First-principles data

compound	symmetry	case	experiment	theory	remark	result
Al2 As1 P1	R3m, #160	-	-	SevenNet-0+D3(BJ) (machine-learned potential)	without LO-TO splitting	highest zone-center phonon frequency 407 cm-1
Ge1 O4 Si1	F-43m, #216	-	-	DFT-PBEsol	-	bulk modulus 132 GPa
SnO2	P42/nmc	at 2 GPa	-	rigid-ion Morse (force field)	-	lowest optical phonon at the zone centre (negative if imaginary) 40.00 cm⁻¹
Mo3 O12 W1	Pm, #6	biaxially strained by +1.2% in the (001) plane	-	rVV10	-	volume 13 Å³/atom
alabandite (MnS)	-	-	ordered moment 5 μB (α, for Mn, 4.2 K)	PBE+U	not the ground state	density of states within about 0.2 eV of the Fermi level 0.064 states/eV per atom; spin polarisation near the Fermi level 26.64 %; largest spin moment on one atom 4.427 μB
O8 Ti3 Zr1	Cmmm, #65	biaxially strained by -1.6% in the (010) plane	-	DFT-PBE	-	hole mass (harmonic mean over directions) 2.918 m_e; energy relative to the unstrained cell 11.30 meV/atom; mean in-plane stress, positive in tension -9.979 GPa
Ca2 H3 O6 P1	P-62m, #189	-	-	SevenNet-0 (machine-learned potential)	doubtful: the cell is unstable against strain in DFT	elastic constant C11 101.7 GPa; elastic constant C12 63.69 GPa; elastic constant C13 28.35 GPa; elastic constant C33 99.57 GPa; elastic constant C44 0.14 GPa
gamma-Si3N4	Fd-3m, #227	-	-	DFT-PBE	doubtful: it includes the strain energy of another functional's geometry	energy relative to the P63/m structure 120.0 meV/atom
Co3 Ge1 Hf3 Si2	P-62m, #189	-	-	SevenNet-0 (machine-learned potential)	-	bulk modulus 167 GPa
O4 Ti1 Zr1	P2_1/m, #11	-	O4 Ti1 Zr1 (alloy, Pbcn): band gap 3.65 eV (diffuse reflectance at room temperature)	hybrid DFT (HSE06)	-	calculated smallest direct gap 4.577 eV
Al5 Ta1	R-3c, #167	[0001] axis strained uniaxially by +1.5%	-	PET-OMat-S (machine-learned potential)	-	volume 16 Å³/atom
Co2 Si1	I4/mmm, #139	-	Co2 Si1 (Pnma): formation enthalpy -0.399 eV/atom (298 K, listed as formation energy)	PET-OMat-S (machine-learned potential)	-	formation energy -0.3 eV/atom
Ba1 O2 S1 Ti1	Pm, #6	-	-	SevenNet-0 (machine-learned potential)	-	volume 18 Å³/atom
Co1 Se1	P6_3/mmc, #194	[0001] axis strained uniaxially by -3.6%	-	DFT (LDA)	without LO-TO splitting	highest zone-center phonon frequency 298 cm-1
SiGe	Pmma	+1% biaxial strain in the (001) plane, other dimensions held	-	Tersoff (force field)	-	lowest optical phonon at the zone centre (negative if imaginary) 178.7 cm⁻¹
Ba4 Hf1 O12 Ti2 Zr1	Amm2, #38	(100) plane strained biaxially by +2%, remaining dimensions unchanged	-	DFT (r2SCAN)	doubtful	hole mass (harmonic mean over directions) 1.421 m_e
Ba3Ni2O5F2	I4/mmm	-	-	DFT (r2SCAN)	-	net magnetic moment 0.2 μB/atom
Al1 Ga2 In1 P4	P-4m2, #115	-	-	GFN1-xTB (tight binding)	-	volume 23 Å³/atom
ZrTiNiSi3	Amm2	-	-	DFT-PBEsol	-	density of states within about 0.2 eV of the Fermi level 0.741 states/eV per atom
Al2AsSb	P3m1	-	-	PBE+D3	-	formation energy -0.3 eV/atom
Ge3 Pd3 Pt1 Si1	Pm, #6	-	-	MACE-MPA-0 (machine-learned potential)	-	shear modulus (Hill average) 44.23 GPa; Young's modulus (Hill average) 118.6 GPa
Hf1 O4 Zr1	P-4m2, #115	20 GPa	-	DFT-PBE	-	volume 10 Å³/atom
TiO2	P42/nmc	at 8 GPa	-	GFN1-xTB (tight binding)	doubtful: it relaxed to a cell whose proportions differ from the given one's by over 8%	lowest optical phonon at the zone centre (negative if imaginary) 140.6 cm⁻¹
spinel MgCo2O4	-	-	-	DFT-PBEsol	-	volume 9 Å³/atom